Simulation summary

HfFeIrIn (space group F-43m) by DFT-HSE06 → V/N 16.0 A^3/atom
Cd3Hg2ZnS6 (space group P3m1, #156) by DFT (LDA) → V/N 23.4 A^3/atom
Mg2Zn2S3Te (space group Amm2), at 3 GPa by DFT-PBEsol → V/N 22.0 A^3/atom
BeHgMg2Se4 (space group R3m, #160) by DFT-PBEsol → V/N 24.3 A^3/atom
Ga2AlAs3 (space group P3m1, #156), +2.4% equibiaxial strain in (0001) by DFT-HSE06 → V/N 23.9 A^3/atom
Cs3RbS2 (space group P-4m2, #115) by PET-OMAD-S (machine-learned potential) → V/N 41.5 A^3/atom
NaAlSnS4 (space group I-4, #82) by DFT-PBEsol → V/N 25.2 A^3/atom
Pd7Cd (space group Fm-3m, #225), -1.2% uniaxial deformation along [110] by HISS → V/N 15.4 A^3/atom
TiRhCu (space group C2/c, #15), +3% equibiaxial strain in (010) by r²SCAN+D3(BJ)-ATM → V/N 14.2 A^3/atom
Cd4Zn2STe5 (space group P3m1, #156) by Stillinger-Weber (force field) → V/N 30.2 A^3/atom
TaVIn (space group Imma, #74) by N12 → V/N 17.0 A^3/atom
NbIr2Cu (space group I4/mmm) by DFT-r2SCAN → V/N 14.5 A^3/atom
HfNbCr4 (space group F-43m, #216), -1.5% equibiaxial strain in (110) by MACE-MPA-0 (machine-learned potential) → V/N 14.3 A^3/atom
TiNbAu (space group P4/nmm, #129), at p = 16 GPa by DFT (LDA) → V/N 15.2 A^3/atom
CdNbPt2 (space group P4/mmm, #123) by DFT-r2SCAN → V/N 16.6 A^3/atom
Al2B4As3PSb2 (space group Cm, #8) by PET-OMat-S (machine-learned potential) → V/N 18.3 A^3/atom
CdMg3STe3 (space group R3m) by B1WC → V/N 30.3 A^3/atom
Al7P4As3 (space group R3, #146) by r²SCAN+SOC → V/N 21.5 A^3/atom
Sc2CdSi2 (space group P4/mbm) by DFT-HSE06 → V/N 18.5 A^3/atom
ZrMnZn4 (space group F-43m, #216) by DFT-r2SCAN → V/N 15.1 A^3/atom
Mg4PdAu3Al2 (space group C2, #5) by DFT-r2SCAN → V/N 18.4 A^3/atom
CaF2 (space group Pnma) by DFT-r2SCAN → V/N 12.3 A^3/atom [experiment: CaF2 (Fm-3m): volume 13.59 Å³/atom (diffraction)]
Na2LiAgBe4Sb4 (space group C2/m) by DFT-PBEsol → V/N 19.9 A^3/atom
TlMgGaCl6 (space group P312) by DFT-PBEsol → V/N 27.0 A^3/atom
Al4As3Sb (space group Pmm2, #25) by DFT-PBEsol → V/N 24.4 A^3/atom
CoPtSe4 (space group P2/m, #10) by rVV10 → V/N 20.2 A^3/atom
MoNi3 (space group P63/mmc, #194) by HSEsol → V/N 11.2 A^3/atom [experiment: MoNi3 (Pmmn): volume 11.90 Å³/atom (diffraction)]
Sr3YO (space group Pm-3m, #221) by DFT-r2SCAN → V/N 32.2 A^3/atom
Ir3Sn2Pb (space group R32, #155) by DFT-HSE06 → V/N 19.7 A^3/atom
Rb3LuCl6 (space group R-3, #148) by DFT-HSE06 → V/N 35.7 A^3/atom
Al4PAs2Sb (space group I-42m, #121), +3% uniaxial deformation along [100] by PET-OMat-S (machine-learned potential) → V/N 24.6 A^3/atom
CaPbHf2O6 (space group Imm2, #44), +1% equibiaxial strain in (100) by DFT-PBEsol → V/N 13.4 A^3/atom